First-principles data

r2SCAN+D4 predicts that SiAsCl2 (C2/m) has an atomic volume of 26.3 Å3/atom. r2SCAN+rVV10 gives Cu3CsTe3 (Pm-3n) an atomic volume of 27.2 Å3/atom. Experiment gives LiInO2 (I41/amd) an optical gap of 4.0 eV (from a Tauc plot, at an unstated temperature, by diffuse reflectance, on a powder). r2SCAN gives tetragonal lithium indate a computed E_gap of 2.55 eV. PBEsol against the same mixture predicts that NiSi4 (P-3m1) (compare: mixture) has an energy above the competing phase assemblage at the GGA-PBEsol level of 147 meV/atom. r2SCAN gives Cd2BaP2 (P-3m1) a magnetization M of 0.00 μB per atom. rev-vdW-DF2 gives PbSnI4 (Pmm2) a formation energy per atom of -0.54 eV per atom. LDA gives titanium(III) nitride a TDDFT reflectance at 58.4 nm of 20.4 %, a TDDFT reflectance at 30.4 nm of 1.7 %, a TDDFT absorption depth at 58.4 nm of 5.7 nm and a TDDFT absorption depth at 30.4 nm of 10.3 nm. r2SCAN predicts that AgCsP2O6 (C2) has a computed minimum direct energy gap of 3.05 eV.